Simulation summary

Formula; Space group; Case; lab value; Functional; Remark; Result
Pt4B; R-3m, rhombohedral; -; -; optB88-vdW; -; density of states within about 0.2 eV of the Fermi energy 0.653 states/eV per atom
Ag3Ir3Ru2; Pmm2, orthorhombic; keeping the Ru2Co3Ag3 lattice; -; HSE; -; theoretical band-gap energy 0.0 eV
ZrFe2Pd9; P4/mmm; -; -; GGA-PBEsol; -; volume per atom 15 Å³/atom
NaLiSO4; I-4, tetragonal; -; NaLiSO4 (P31c): volume 11.83 Å³/atom (296 K, diffraction); B1WC; -; volume per atom 13 Å³/atom
GeH2ClI; Pna21; at 8 GPa; -; HSE06+D3; -; volume per atom 17 Å³/atom
VNbCs2S4; P-6m2, hexagonal; -; -; r²SCAN; -; "polycrystalline shear modulus in the Voigt-Reuss-Hill approximation 45.51 GPa; VRH-averaged elastic modulus E 112.3 GPa; c11 130.3 GPa; c12 45.07 GPa; c13 28.19 GPa; c33 172.3 GPa"
MnAl; P4/mmm, tetragonal; +1.2% (001) biaxial strain; unstrained MnAl (τ, P4/mmm): ordered moment 1.94 μB (for Mn); r²SCAN; not the ground state; "density of states within about 0.4 eV of the Fermi energy 1.167 states/eV per atom; largest local spin magnetic moment μ_spin 2.715 Bohr magnetons"
HfZr2NiSi4; Pm; -1.5% biaxial strain in the (010) plane; -; GGA-PBEsol; -; volume per atom 16 Å³/atom